rSCAN predicts that monoclinic ordered Hf0.25Ti0.75O2 in C2/m has a volume of 10.9 Å³/atom.

GFN1-xTB (tight binding) gives Ga5AlN6 in Cm a volume of 12.9 Å³/atom.

PBE predicts that monoclinic Pd3Cd3As2 (palladium cadmium arsenide) in Pm has a volume of 19.6 Å³/atom.

PBE+D3 predicts that wurtzite LiBr in P63mc has a volume of 24.2 Å³/atom. Experimentally, LiBr (Fm-3m) has a volume of 20.81 Å³/atom (diffraction).